Simulation summary

Calculations on Mo2AgO7 (space group #113) with r2SCAN+U yield a volume of 18.8 Å³/atom.

Calculations on chromium(III) vanadate (space group #65) with DFT (r2SCAN) yield a volume of 9.6 Å³/atom. In experiments on CrVO4 (Cmcm), the volume is 11.38 Å³/atom (diffraction).

With DFT (r2SCAN), we obtain for ZnTlCsB2O5 (space group #1) a volume of 17.1 Å³/atom.

Calculations on α-cristobalite germanium oxide (space group #92) with hybrid DFT (HSE06) yield a volume of 15.6 Å³/atom. Experiment gives GeO2 (P42/mnm) a volume of 9.20 Å³/atom (diffraction).

With r2SCAN+rVV10, we obtain for CH2BPS (space group P3m1) a volume of 11.9 Å³/atom.

Calculations on Mg19Sb13 (space group #10) with r2SCAN+rVV10 yield a volume of 33.8 Å³/atom.

Calculations on Ga6Zn4O12S (space group #217) with DFT (r2SCAN) yield a volume of 14.1 Å³/atom.

With r2SCAN+rVV10, we obtain for HfLa2SrRb4O8 (space group #64) a volume of 18.1 Å³/atom.